| formula | symmetry | expt. | theory | result |
|---|---|---|---|---|
| B2 nickel monoaluminide | Pm-3m, no. 221 | volume 11.96 Å³/atom (diffraction) | r2SCAN | volume 11.7 Å3/atom |
| Ca3BiI3 | P63/mmc | - | r2SCAN+rVV10 | formation energy from the elements -1.44 eV atom⁻¹ |
| intermetallic BaZn3Al2 | C2, no. 5 | - | r2SCAN | mass density 5.24 g/cm^3; energy above the convex hull of competing phases 37 meV/atom; E_coh per atom 2.51 eV atom⁻¹; DOS at the Fermi level 0.24 per eV per atom |
| As6 In1 Si18 | P-31m, no. 162 | - | r2SCAN | r2SCAN full-QHA average linear CTE at room temperature 13.8 ×10⁻⁶ K⁻¹; degree of cancellation of the positive thermal expansivity contribution by negative-γ phonon modes at room temperature (r2SCAN meta-GGA) 5 %; minimum principal CTE α_min at room temperature (r2SCAN) 3.3 ×10⁻⁶ K⁻¹; largest principal thermal expansion coefficient at room temperature calculated with r2SCAN 27.7 ×10⁻⁶ K⁻¹ |